Task: estimate the AM05 result for TaNb3As2P2 (Pmm2, #25) (-1.2% strain applied along the [001] axis).
Answer: DOS within ~0.2 eV of EF 0.168 states/eV per atom, total energy per atom referenced to zero strain 1.468 meV per atom and σ (uniaxial, tension positive) -2.420 GPa

Task: estimate the PBEsol result for MgHgIn4S8 (F-43m) (+4.5% biaxial strain in the (110) plane, other dimensions held).
Answer: electron effective mass 0.06 m₀

Task: estimate the SevenNet-0 (machine-learned potential) result for InGa3As2Sb2 (Pm, #6) ([001], [010] shear strain component = +2.25%).
Answer: total energy per atom referenced to zero strain 0.808 meV per atom and shear stress 0.407 GPa

Q: What does PBE give for triiron tetraselenide (C2/m, #12) (+1.6% equibiaxial strain in (010))?
A: The net magnetic moment μ is 0.59 μB/atom.
Experiment gives unstrained Fe3Se4 (C2/m) a saturation moment per atom of 0.1671 μB (powder, experimental value quoted from Tewari 2020).

Q: What does PET-OMat-S (machine-learned potential) give for Be3MgS3Se (R3m)?
A: The lowest zone-center optical phonon frequency (negative if imaginary) is 58.78 cm-1.

Task: estimate the Stillinger-Weber (force field) result for a sheet of MoTe2 (-1% biaxial strain in its plane) (remark: without LO-TO splitting).
Answer: highest optical phonon frequency at Γ 330 cm-1

Q: What does r2SCAN give for SnHgZnTe3 (Cm, #8)?
A: The E_form is -0.23 eV atom⁻¹.

Task: estimate the Stillinger-Weber (force field) result for CdZn2Te3 (I-4m2, #119) ([001], [110] shear strain component = +4.5%).
Answer: total energy per atom referenced to zero strain 4.299 meV per atom and shear stress 1.066 GPa

Q: What does PBEsol give for LaGe2TaO6 (P4/mmm, #123)?
A: The calculated Eg is 0.00 eV.

Q: What does r2SCAN give for La4Rh3 (I-43d) (+1.5% biaxial strain in the (110) plane)?
A: The DOS within ~0.4 eV of EF is 0.553 states/eV per atom, the total energy per atom referenced to zero strain is 2.565 meV per atom and the direction-averaged in-plane stress σip (positive for tension) is 1.102 GPa.

Task: estimate the PET-OMat-S (machine-learned potential) result for YGaAl2N4 (Cm).
Answer: K0 148 GPa

Q: What does PBEsol give for BST 50/50 (P4mm, #99) (+1.5% equibiaxial strain in (001))?
A: The lattice constant a is 3.988 Å, the cell length c is 7.830 Å, the volumetric mass density is 5.556 g/cm3, the mean nearest-neighbour (NN) spacing is 2.102 Å, the shortest Sr nearest-neighbour distance is 2.714 Å and the d_max from Sr to its first coordination shell is 2.820 Å.

Q: What does PET-MAD-S 1.6+D3(BJ) (machine-learned potential) give for cubic sodium magnesium trifluoride?
A: The V/N is 11.6 Å³/atom.
Experiment gives NaMgF3 (Pnma) a volume of 11.15 Å³/atom (50 K, diffraction).

Q: What does GW (G0W0@PBE) give for rhombohedral barium metatitanate (-1% strain applied along the [0001] axis)?
A: The calculated minimum direct band gap is 4.614 eV.
Experimentally, unstrained BaTiO3 (tetragonal, P4mm) has a smallest direct gap of 3.05 eV (single crystal, 298 K, from k^2 extrapolation, optical absorption edge).

Q: What does PBE give for LaAsS3 (P21/m, #11)?
A: The harmonic mean of the directional hole effective masses is 0.710 m₀.

Q: What does PET-OMat-S (machine-learned potential) give for YSc2InN4 (I4/mmm) (remark: without LO-TO splitting)?
A: The highest optical phonon frequency at Γ is 523 cm-1.

Task: estimate the PBE+U result for Zr3MnO8 (Fmm2).
Answer: calculated band gap on the k-point mesh, which may exceed the true gap (0 if below 0.1 eV) 1.56 eV

Q: What does r2SCAN give for Mg2CdZnO4 (Pm, #6)?
A: The electron effective mass is 0.26 m₀.

Task: estimate the GW (G0W0@PBEsol) result for Hf3SnO8 (P-4m2).
Answer: calculated minimum direct band gap 4.322 eV

Q: What does r2SCAN+SOC give for TaNb6N7 (R-3m) (remark: doubtful: it includes the strain energy of another functional's geometry)?
A: The E_form is -1.09 eV atom⁻¹.

Task: estimate the AM05 result for ScTaFe3Pt3 (P-4m2).
Answer: net magnetic moment μ 0.71 μB/atom

Q: What does r2SCAN give for LiTl2InF6 (Fm-3m, #225) (+2% strain applied along the [001] axis)?
A: The calculated minimum direct band gap is 4.511 eV.

Task: estimate the PBE result for GaAl2B2N5 (R3m, #160).
Answer: static εr 11.2

Task: estimate the PBEsol result for PbCaSb4O12 (P-31m, #162) (+2% strain along the [1-100] axis, no transverse cell relaxation).
Answer: σ (uniaxial, tension positive) 4.565 GPa

Q: What does PBE give for Cu3In5Al (P3m1, #156) (with the lattice vectors of Pt3In5Al)?
A: The DOS within ~0.2 eV of EF is 0.339 states/eV per atom.

Task: estimate the PBE result for AgTe (P63mc, #186).
Answer: E_form 0.07 eV atom⁻¹

Q: What does PBE+D3(BJ) give for MgCdZnO3 (P3m1, #156) (remark: doubtful)?
A: The harmonic mean of the directional hole effective masses is 1.174 m₀.

Q: What does LDA give for zirconium orthogermanate (R-3m, #166)?
A: The V/N is 25.4 Å³/atom.
In experiments on ZrGeO4 (I41/a), the volume is 10.41 Å³/atom (diffraction).

Task: estimate the PBEsol result for Cs2Tl2I3Cl3 (R3m, #160) (+1% equibiaxial strain in (0001)) (remark: doubtful).
Answer: electron effective mass 0.27 m₀

Task: estimate the PBE result for La2FeAlO6 (I4/m, #87) (+1.5% equibiaxial strain in (110)) (remark: doubtful: the cells may be in different spin or electronic states, so their differences needn't come from the stated change).
Answer: V/N 11.8 Å³/atom

Task: estimate the rSCAN result for anti-ThCr2Si2-type Er2BiO2 (12 GPa) (remark: doubtful).
Answer: DOS within ~0.2 eV of EF 1.996 states/eV per atom

Task: estimate the PBE result for Y3AlO6 (Cm, #8) (remark: doubtful).
Answer: harmonic mean of the directional hole effective masses 1.370 m₀